First-principles data

At the PET-OMat-S (machine-learned potential) level, monoclinic Li₂TeO₃ [Cc, monoclinic] (ε_biax = +1% in the (100) plane) shows a ΔE vs. the undeformed cell of 0.587 meV/atom and an average in-plane stress (σ_xx + σ_yy)/2 (tensile > 0) of 0.757 GPa.
Experiment gives unstrained CoSi2 (Fm-3m) a volume of 12.87 Å³/atom (diffraction). According to PET-OMat-S (machine-learned potential), fluorite-type CoSi2 [Fm-3m] (+1% uniaxial strain along [111]) has a mean atomic volume of 13 Å3/atom.